Formula & Space group & Method & Result & observed \\
\hline
Rb2Cs2ThO4 & C2/m & r²SCAN & theoretical density 5.517 g cm⁻³; ⟨dNN⟩ 2.530 Å; a 13.30 Å; lattice parameter b 3.792 Å; unit cell dimension c 9.841 Å; interaxial angle β in the conventional cell 117.3 deg & - \\
orthorhombic Ga1 Hf1 Ni4 & No. 65 & r²SCAN & theoretical density 10.40 g cm⁻³; ⟨dNN⟩ 2.425 Å; a 4.782 Å; lattice parameter b 8.093 Å; unit cell dimension c 3.985 Å; mean bond length between the Hf site and its 18 nearest neighbours 2.971 Å & - \\
cubic Cu1 Pd1 Sc2 & No. 225 & r²SCAN & theoretical density 6.151 g cm⁻³; ⟨dNN⟩ 2.835 Å; a 6.547 Å; mean bond length between the Sc site and its 8 nearest neighbours 2.835 Å & - \\
orthorhombic ordered GaP0.2As0.8 & No. 44 & r²SCAN & theoretical density 5.077 g cm⁻³; ⟨dNN⟩ 2.417 Å; a 3.979 Å; lattice parameter b 19.88 Å; unit cell dimension c 5.618 Å; mean bond length between the Ga site and its 4 nearest neighbours 2.435 Å & - \\
orthorhombic O3 Pb1 Zr1 & No. 74 & HSE & theoretical density 8.181 g cm⁻³; ⟨dNN⟩ 2.199 Å; a 5.845 Å; lattice parameter b 8.181 Å; unit cell dimension c 5.881 Å; mean bond length between the Pb site and its 5 nearest neighbours 2.611 Å & O3 Pb1 Zr1 (Pbam): density = 8.3 g/cm³ \\
tetragonal Au4 Hf1 Zn3 & No. 123 & r²SCAN & theoretical density 14.46 g cm⁻³; ⟨dNN⟩ 2.770 Å & - \\
orthorhombic Pd1 Si2 Ta2 & No. 71 & r²SCAN & theoretical density 11.61 g cm⁻³; ⟨dNN⟩ 2.478 Å; a 3.773 Å; lattice parameter b 5.197 Å; unit cell dimension c 7.650 Å; mean bond length between the Ta site and its 15 nearest neighbours 2.961 Å & - \\
trigonal ordered In0.25Ga0.75P & No. 156 & r²SCAN & theoretical density 4.307 g cm⁻³; ⟨dNN⟩ 2.384 Å; a 3.920 Å; unit cell dimension c 12.98 Å; mean bond length between the P site and its 4 nearest neighbours 2.413 Å & - \\
Cd3MgSe4 & R3m & HSE & theoretical density 4.963 g cm⁻³; ⟨dNN⟩ 2.628 Å; a 4.313 Å; unit cell dimension c 42.20 Å; mean bond length between the Mg site and its 4 nearest neighbours 2.600 Å & - \\
tetragonal ordered Ba0.5Sr0.5GaGe & No. 99 & r²SCAN & theoretical density 5.128 g cm⁻³; ⟨dNN⟩ 2.922 Å; a 4.734 Å; unit cell dimension c 7.365 Å; mean bond length between the Ge site and its 4 nearest neighbours 2.756 Å & - \\
cubic Ir1 Mg1 Tl1 Zr1 & No. 216 & r²SCAN & theoretical density 11.62 g cm⁻³; ⟨dNN⟩ 2.875 Å; a 6.640 Å; mean bond length between the Tl site and its 8 nearest neighbours 2.875 Å & - \\
orthorhombic C2 Si1 Ta1 & No. 31 & r²SCAN & theoretical density 7.966 g cm⁻³; ⟨dNN⟩ 1.935 Å; a 3.189 Å; lattice parameter b 6.790 Å; unit cell dimension c 4.487 Å; mean bond length between the Ta site and its 4 nearest neighbours 2.096 Å & - \\
cubic Al1 La3 & No. 221 & GGA-PBEsol & theoretical density 6.313 g cm⁻³; ⟨dNN⟩ 3.455 Å; a 4.887 Å; mean bond length between the Al site and its 12 nearest neighbours 3.455 Å & density = 5.576 g/cm³ (cubic, X-ray density), a = 5.059 Å (single crystal, 300 K, single-crystal X-ray diffraction) \\
tetragonal Al1 Hf1 Pd5 & No. 123 & r²SCAN & theoretical density 11.01 g cm⁻³; ⟨dNN⟩ 2.588 Å; a 4.009 Å; unit cell dimension c 6.921 Å; avg. 1NN shell distance (Pd site) 2.786 Å & - \\
orthorhombic Be1 Hf1 & No. 63 & r²SCAN & theoretical density 10.00 g cm⁻³; ⟨dNN⟩ 2.450 Å; a 3.340 Å; lattice parameter b 9.976 Å; unit cell dimension c 3.737 Å; mean bond length between the Hf site and its 13 nearest neighbours 2.951 Å & - \\
Cu3Au-type HfPt3 & - & r²SCAN & theoretical density 19.71 g cm⁻³; ⟨dNN⟩ 2.833 Å; a 4.007 Å; mean bond length between the Pt site and its 12 nearest neighbours 2.833 Å & - \\
Cd5ZnS4Te2 & Cm & HSE & theoretical density 5.078 g cm⁻³; ⟨dNN⟩ 2.538 Å; a 15.76 Å; lattice parameter b 4.277 Å; unit cell dimension c 10.17 Å; interaxial angle β in the conventional cell 105.2 deg & - \\
CsRbThSnS4 & P2/m & HSE & theoretical density 4.710 g cm⁻³; ⟨dNN⟩ 2.967 Å; a 7.448 Å; lattice parameter b 4.246 Å; unit cell dimension c 8.119 Å; interaxial angle β in the conventional cell 106.8 deg & - \\
tetragonal Ir1 Pd1 Sc2 & No. 123 & r²SCAN & theoretical density 9.380 g cm⁻³; ⟨dNN⟩ 2.804 Å; a 3.169 Å; unit cell dimension c 6.851 Å; mean bond length between the Ir site and its 8 nearest neighbours 2.788 Å & - \\
monoclinic ordered In0.75Al0.25N & No. 8 & HSE & theoretical density 6.048 g cm⁻³; ⟨dNN⟩ 1.810 Å; a 12.14 Å; lattice parameter b 3.349 Å; unit cell dimension c 5.845 Å; interaxial angle β in the conventional cell 98.92 deg & - \\
Li2MgZnAs2 & P-4m2 & HSE & theoretical density 3.795 g cm⁻³; ⟨dNN⟩ 2.612 Å; a 4.280 Å; unit cell dimension c 6.053 Å; mean bond length between the As site and its 8 nearest neighbours 2.621 Å & - \\
orthorhombic Cu1 Ga1 Se1 Te1 & No. 24 & HSE & theoretical density 5.672 g cm⁻³; ⟨dNN⟩ 2.494 Å; a 5.846 Å; lattice parameter b 5.893 Å; unit cell dimension c 11.55 Å; average nearest-neighbor distance around Se (CN = 4) 2.468 Å & - \\
rhombohedral B6 Nb2 Ti1 & No. 166 & r²SCAN & theoretical density 6.119 g cm⁻³; ⟨dNN⟩ 1.979 Å; a 5.337 Å; unit cell dimension c 9.854 Å; mean bond length between the Ti site and its 12 nearest neighbours 2.418 Å & - \\
trigonal Ba1 Ge2 La1 Zn2 & No. 164 & r²SCAN & theoretical density 6.046 g cm⁻³; ⟨dNN⟩ 2.802 Å; a 4.332 Å; unit cell dimension c 9.335 Å; mean bond length between the Ge site and its 3 nearest neighbours 2.502 Å & - \\
MgCu2B2 & I4/mmm & r²SCAN & theoretical density 5.452 g cm⁻³; ⟨dNN⟩ 2.049 Å; a 3.476 Å; unit cell dimension c 8.725 Å; mean bond length between the Cu site and its 4 nearest neighbours 2.215 Å & - \\
Ti3MoW2Ge2Si & Amm2 & r²SCAN & theoretical density 9.353 g cm⁻³; ⟨dNN⟩ 2.559 Å; a 3.272 Å; lattice parameter b 12.11 Å; unit cell dimension c 6.995 Å; average nearest-neighbor distance around Mo (CN = 4) 2.526 Å & - \\
cubic Ta1 Ti1 W2 & No. 225 & r²SCAN & theoretical density 15.14 g cm⁻³; ⟨dNN⟩ 2.770 Å; a 6.396 Å; mean bond length between the Ti site and its 8 nearest neighbours 2.770 Å & - \\
hexagonal Al1 Mg2 & No. 194 & r²SCAN & theoretical density 2.076 g cm⁻³; ⟨dNN⟩ 2.973 Å; a 3.066 Å; unit cell dimension c 14.86 Å; mean bond length between the Al site and its 12 nearest neighbours 3.019 Å & - \\
Ag3Pd & Pm-3m & r²SCAN & theoretical density 10.76 g cm⁻³; ⟨dNN⟩ 2.863 Å; a 4.049 Å; mean bond length between the Pd site and its 12 nearest neighbours 2.863 Å & - \\
orthorhombic Au1 Cu1 Zr2 & No. 65 & r²SCAN & theoretical density 9.950 g cm⁻³; ⟨dNN⟩ 2.876 Å; a 5.752 Å; lattice parameter b 7.892 Å; unit cell dimension c 3.257 Å; mean bond length between the Cu site and its 12 nearest neighbours 2.979 Å & - \\
monoclinic ordered Si0.5Ge1.5C3 & No. 8 & HSE & theoretical density 5.040 g cm⁻³; ⟨dNN⟩ 1.750 Å; a 15.70 Å; lattice parameter b 3.078 Å; unit cell dimension c 4.514 Å; interaxial angle β in the conventional cell 106.1 deg & - \\
chalcopyrite MgSnAs2 & - & r²SCAN & theoretical density 4.396 g cm⁻³; ⟨dNN⟩ 2.619 Å; a 6.092 Å; unit cell dimension c 11.92 Å; mean bond length between the Mg site and its 4 nearest neighbours 2.620 Å & - \\